[r²SCAN+rVV10] ScSiS3 in R-3: volume = 21 Å³/atom
[r2SCAN] GeIrO₃ in Pm: volume = 10 Å³/atom
[r2SCAN] BiBaSbSe₂ in P2₁/m, non-spin-polarized: volume = 34 Å³/atom
[r²SCAN+U] NiCu₂Cl₆ in C2/m: volume = 21 Å³/atom
[r2SCAN] MnAu6Zn in P6/mmm: volume = 18 Å³/atom
[r²SCAN+U] VFeTm₄O₁₀ in P1: volume = 12 Å³/atom
[r²SCAN+U] VRu₂O₆ in P2₁/c: volume = 10 Å³/atom
[r²SCAN+rVV10] AgAc₄GeP₃ in R3m: volume = 30 Å³/atom
[r2SCAN] Ba2PdMoTe4 in P1: volume = 35 Å³/atom
[r2SCAN] CuSr₄O₅ in I4̄: volume = 16 Å³/atom
[r²SCAN+rVV10] TiGaBiS₅ in P2₁/m: volume = 23 Å³/atom
[r2SCAN] Nb₃U in P4/nmm: volume = 19 Å³/atom
[r²SCAN+D4] Pt₂Zr₂GeSi in P2₁/m: volume = 17 Å³/atom
[r2SCAN] NiB₈ in R3̄m: volume = 7 Å³/atom
[r²SCAN+rVV10] 2H-WS2 in P63/mmc: volume = 18 Å³/atom; vs lab value: volume = 17.68 Å³/atom (diffraction)
[r2SCAN] Co₃Mn₂ in R3̄m: volume = 12 Å³/atom